Computed values

| formula | space group | system | functional | result | experiment |
|---|---|---|---|---|---|
| ZrVW | P4/nmm, no. 129 | - | MACE-MPA-0 (machine-learned potential) | elastic constant C44 22.36 GPa; Poisson's ratio (Hill average) 0.408; longitudinal speed of sound in a polycrystal 4.215 km/s; transverse speed of sound in a polycrystal 1.661 km/s; elastic Debye temperature 216.3 K | - |
| NiZn₅ | R32, no. 155 | - | PBEsol+DMFT | computed band gap 0.0 eV | - |
| Ba₂TiTaO₆ | Fm3̄m, no. 225 | - | SevenNet-0 (machine-learned potential) | shear modulus (Hill average) 79.65 GPa; Young's modulus (Hill average) 203.8 GPa; elastic constant C11 251.1 GPa; elastic constant C12 105.2 GPa; elastic constant C44 84.47 GPa; Poisson's ratio (Hill average) 0.279 | - |
| Y₆Ge₃Se₂S | C2/m, no. 12 | (001) biaxial strain, ε = +0.75% | HSE06 | computed band gap 0.0 eV | - |
| ordered GaP₀.₂₅As₀.₂₅Sb₀.₅ | Amm2, no. 38 | - | TASK | hole mass (harmonic mean over directions) 0.125 m_e | - |
| anti-Ruddlesden–Popper Ca₄Bi₂O | - | [001]–[110] shear strain: +2.25% | PBEsol | computed smallest direct gap 1.028 eV | - |
| TaNb₂Au₆Al₃ | Cmmm, no. 65 | - | PET-OMAD-S (machine-learned potential) | shear modulus (Hill average) 41.93 GPa; Young's modulus (Hill average) 115.7 GPa; Poisson's ratio (Hill average) 0.380; longitudinal speed of sound in a polycrystal 3.964 km/s; transverse speed of sound in a polycrystal 1.743 km/s; elastic Debye temperature 230.9 K | - |
| SrCd2As2O8 | R-3 | - | DSH | computed band gap 5.2 eV | - |
| NaAuTe | F4̄3m, no. 216 | - | PBEsol | shear modulus (Hill average) 3.87 GPa; Young's modulus (Hill average) 11.28 GPa; elastic constant C11 58.31 GPa; elastic constant C12 39.34 GPa; elastic constant C44 1.90 GPa; Poisson's ratio (Hill average) 0.459 | - |
| D03 Fe₃Ga | - | pressurized to 4 GPa | LDA | density of states within about 0.2 eV of the Fermi level 1.019 states/eV per atom; mean Fermi velocity 2.035 10⁵ m/s; spin polarisation near the Fermi level -0.68 %; largest spin moment on one atom 2.270 μB | Fe3Ga (Fm-3m) at ambient pressure: ordered moment = 2.5 μB (for Fe) |
| ordered W₀.₅Mo₀.₅Rh | Pmmm, no. 47 | - | vdW-DF2 | volume 16 Å³ per atom | - |
| Rh₃Ru | Pm3̄m, no. 221 | in the Rh₃Co lattice | optB86b-vdW | lowest optical phonon at the zone centre (negative if imaginary) 192.5 cm⁻¹ | - |